DFT results

Within SCAN, C15 TiCr2 (+1% [111] uniaxial strain) is found to have a N(E) within ~0.2 eV of E_F of 0.502 states/eV per atom.
CuAu-ordered Ga0.5Al0.5N (pressurized to 12 GPa) was studied in HSE06, where its computed bandgap energy equals 4.56 eV.
intermetallic PdCu4Bi (space group F-43m, no. 216) was studied in HSE06, where its volume per atom equals 14.8 Å^3/atom.
InAg2Sb (space group Pmmm) was studied in LDA (remark: doubtful: it relaxed to a cell whose proportions differ from the given one's by over 8%), where its computed bandgap energy equals 0.00 eV.
intermetallic LaPd2Al (space group R-3m, no. 166) was studied in WC, where its N(E) within ~0.2 eV of E_F equals 0.540 states/eV per atom and its average Fermi velocity equals 5.290 10⁵ m/s.
intermetallic Cu4In (space group I4/m, no. 87) was studied in SG4, where its N(E) within ~0.4 eV of E_F equals 0.298 states/eV per atom.
intermetallic CaLu2Ru (space group P4/mmm, no. 123) was studied in PET-OMat-S (machine-learned potential), where its volume per atom equals 26.6 Å^3/atom.
gallium aluminum phosphide (Ga2AlP3) (space group I-4m2, no. 119) (pressurized to 4.5 GPa) was studied in LMBJ, where its computed bandgap energy equals 2.29 eV.
AuNi2In (space group F222) was studied in HSE06, where its N(E) within ~0.4 eV of E_F equals 0.387 states/eV per atom and its max. Γ phonon freq. (computed cell) equals 207.5 cm⁻¹.
Within vdW-DF-cx, indium zinc fluoride (InZnF3) (space group Pm-3m, no. 221) is found to have a bulk elastic modulus of 96 GPa.
Within SevenNet-0 (machine-learned potential), strontium gallate (space group P21/m, no. 11) is found to have a volume per atom of 12.6 Å^3/atom. Measurements on SrGa2O4 (P21/c) find a volume of 14.42 Å³/atom (diffraction).
Within SOGGA, In2BiSbTe4 (space group P2/m, no. 10) is found to have a volume per atom of 30.8 Å^3/atom.
Within PBEsol, Mg2HgSeTe2 (space group P1, no. 1) (remark: doubtful: it relaxed to a cell whose proportions differ from the given one's by over 8%) is found to have a max. Γ phonon freq. (computed cell) of 276.4 cm⁻¹.
Ca2PbCl6 (space group C2/m) (on the lattice of Ca2PbBr6) was studied in HSE06+BSE, where its lowest direct exciton binding energy equals 1.127 eV, its lowest bright exciton energy equals 3.881 eV and its refractive index n at 589 nm with electron-hole interaction equals 1.915.
CaTiIrIn (space group F-43m) was studied in N12, where its formation energy per atom equals -0.29 eV per atom.
Within r2SCAN+SOC, ZrRhPdAu (space group Pmmm) (+1.6% uniaxial strain along [010]) is found to have a volume per atom of 16.3 Å^3/atom.
Within r²SCAN, B2 CoFe (ε_biax = -3% in the (111) plane, all other strains zero) is found to have a computed bandgap energy of 0.00 eV. Experiment gives unstrained CoFe (phase not stated) a band gap of 0 eV (metallic, no gap).
Within r²SCAN, Cd3S2Se (space group Immm, no. 71) (pressurized to 1.5 GPa) is found to have a lowest zone-center optical phonon frequency (negative if imaginary) of 64.90 cm⁻¹.
Ge3P4 (space group P-43m, no. 215) was studied in PET-OMAD-S (machine-learned potential), where its bulk elastic modulus equals 63 GPa.
intermetallic ZrNiZnAl (space group P-6m2, no. 187) was studied in PBEsol, where its formation energy per atom equals -0.49 eV per atom.
MoCo2Au2 (space group P-3m1) was studied in r2SCAN+SOC, where its magnetization M equals 0.69 Bohr magnetons per atom.
InGa2AlN2Sb2 (space group Pm, no. 6) was studied in PET-MAD-S 1.6 (machine-learned potential), where its volume per atom equals 19.8 Å^3/atom.
intermetallic TaNb2Mn (space group Immm, no. 71) was studied in WC, where its N(E) within ~0.2 eV of E_F equals 0.627 states/eV per atom and its average Fermi velocity equals 5.025 10⁵ m/s.
Within PBEsol, VPtO4 (space group I41md) (remark: not the ground state) is found to have a shear modulus (VRH average) of 93.39 GPa, a Hill Young's modulus E_H of 249.6 GPa, a largest atomic spin magnetic moment of 0.726 μB, a VRH Poisson's ratio of 0.336, an aggregate compressional wave velocity V_P of 6.731 km s⁻¹ and a v_t (polycrystal) of 3.344 km s⁻¹.